rev-vdW-DF2 run on ordered W0.75Mo0.25SeTe in P3m1, no. 156, neutral vacancy on the Se sublattice (VSe) (site 4 of 4), periodic cell with 36 atoms finished: theoretical electronic gap between occupied and empty levels = 0.000 eV
PBE run on Mo3N4Ta3(110) in P4mm, no. 99, slab thickness = 4.3 Å finished: workfunction = 3.50 eV
SevenNet-l3i5 (machine-learned potential) run on ordered PbZr0.5Ti0.5O3 in Amm2, no. 38 finished: lowest zone-center optical phonon frequency (negative if imaginary) = 21.27 cm⁻¹
vdW-DF-cx run on Ir3Pt in Cmmm, Ag substituting for Pt, 1 in 8 finished: density of states within about 0.4 eV of the Fermi energy = 1.219 states/eV per atom
PBEsol run on Hg3Mg3S5Se in P31m, no. 157 finished: density = 5.152 g/cm³, mean nearest-neighbour distance = 2.493 Å, a-axis lattice constant = 7.149 Å, c = 6.656 Å, mean interatomic distance between sulfur and its 4 nearest neighbouring atoms = 2.500 Å, mean interatomic distance between selenium and its 4 nearest neighbouring atoms = 2.624 Å
PBE+D3(BJ) run on LaAu2 in Imma, neutral H interstitial, 24-atom cell finished: density of states within about 0.4 eV of the Fermi energy = 0.698 states/eV per atom
PBEsol run on TaNbW2C4 in P3m1, neutral Nb-on-Ta antisite, 32-atom cell finished: density of states within about 0.4 eV of the Fermi energy = 0.355 states/eV per atom
revPBE run on AlGaNP(11-20) in P3m1, no. 156, slab thickness = 8.6 Å (remark: doubtful: it includes the strain energy of another functional's geometry) finished: E_surf = 0.04 J/m²
PBE run on GaBi (gallium bismuthide), (110)-cut slab, approximately 13 Å thick, with P on the outermost Bi sites (remark: doubtful) finished: density of states within about 0.2 eV of the Fermi energy = 0.127 states/eV per atom
HSE06@PBE run on AlGa2As3 in P3m1, (11-20) surface, 8.0 Å film finished: conduction band minimum below the vacuum level = 3.77 eV
PBE+D3(BJ) run on As2GaLiNa2(110) in Cmce, no. 64, slab thickness = 13.9 Å finished: ionisation energy = 4.12 eV
PET-OMat-S (machine-learned potential) run on FeS2Se2Ti2 in C2/m, no. 12 finished: Hill shear modulus = 53.02 GPa, isotropic Young's modulus in the Voigt–Reuss–Hill (VRH) scheme = 132.3 GPa, Hill-averaged Poisson ratio = 0.248, polycrystalline longitudinal sound velocity = 5.551 km s⁻¹, isotropic aggregate VS = 3.215 km s⁻¹, Debye temperature from elastic wave velocities = 410.9 K
SevenNet-l3i5 (machine-learned potential) run on ordered CaZr0.5Ti0.5O3 in C2/m, no. 12 finished: Debye temperature from elastic wave velocities = 631.9 K
PBE run on InAs, (10-10) film, about 8 Å thick, with P for the outermost As finished: mean nearest-neighbour distance = 2.563 Å, thickness between the outermost atoms = 5.334 Å, nearest-neighbour distance from a substitution site to the rest of the slab = 2.494 Å
r2SCAN run on ordered Ge0.1Si0.9 in I-4, no. 82, C substitutional on Ge (CGe), substitution level 1/4 (remark: doubtful: the k-points may have missed a band edge, or a crossing of bands) finished: theoretical widest band gap in the vicinity of the Fermi level = 0.811 eV, theoretical electronic gap between occupied and empty levels = 0.811 eV
PBE run on β-gallium(III) oxide(100) in C2/m, no. 12, slab thickness = 11.9 Å finished: ionisation energy = 7.02 eV
CHGNet 0.3.0 (machine-learned potential) run on 3C-SiC in F-43m finished: volume = 10.5 Å³ per atom; vs measured: volume 10.35 Å³/atom (diffraction)
PET-MAD-S 1.6 (machine-learned potential) run on Ge2PbSi in R3m, no. 160 finished: volume = 26.5 Å³ per atom
rev-vdW-DF2 run on SnGeSe2 in Pmc21, sheet, 1 layer (remark: doubtful) finished: ionisation energy = 4.88 eV
PBEsol run on 6R-calcium disilicide, neutral native Si interstitial (Si_i), 24-atom cell, Ca-rich growth conditions finished: energy of formation = 2.51 eV
PBE run on Nb3WSi8 in Immm, neutral Si vacancy (site 1 of 3), 36-atom cell finished: mean radial shift ⟨Δr⟩ of the defect's first neighbours (negative if inward) = 0.032 Å, maximum atomic displacement in the host lattice = 0.106 Å
PBE+D4 run on Se (selenium) in P3121, no. 152, neutral O interstitial (O_i), supercell size: 27 atoms, reference: pure elements (remark: doubtful: it includes the strain energy of another functional's geometry) finished: energy of formation = -0.03 eV
LDA run on ordered In0.8Al0.2P0.6As0.4(010) in Cm, no. 8, slab thickness = 4.2 Å (remark: doubtful: it includes the strain energy of another functional's geometry) finished: E_surf = 0.68 J/m²
PBE run on WAl5 in P6322 finished: density of states within about 0.4 eV of the Fermi energy = 0.188 states/eV per atom
PBEsol run on C3HfV2 in Immm, no. 71 finished: volume = 10.0 Å³ per atom
PBE+D3 run on GaRbS2 in C2/c, no. 15 finished: volume = 29.5 Å³ per atom
TPSS run on C2NTaZr2 in I4/mmm, no. 139, Sn substitutional on Zr (SnZr), substitution level 1/10 finished: density of states within about 0.4 eV of the Fermi energy = 0.282 states/eV per atom
rev-vdW-DF2 run on BiGeSbTe4 in R3m, no. 160, neutral native Sb interstitial (Sb_i), periodic cell with 28 atoms finished: theoretical electronic gap between occupied and empty levels = 0.000 eV
PBE run on TiW7 in P2/m, no. 10, vanadium substitutional on Ti, substitution level 1/4 finished: substitutional energy = 0.04 eV
PBE run on ordered Al0.75Ga0.25Sb0.25As0.75 in R3m, no. 160 finished: heat of formation = -0.36 eV atom⁻¹
HSE06@PBE run on BaCdFSb(100) in P4/nmm, no. 129, slab thickness = 6.8 Å finished: theoretical band-gap energy = 0.92 eV
vdW-DF-cx run on SrSi2 (strontium disilicide) in I41/amd, no. 141, (110) face, slab thickness = 4.6 Å (remark: doubtful: it includes the strain energy of another functional's geometry) finished: E_surf = 0.90 J/m²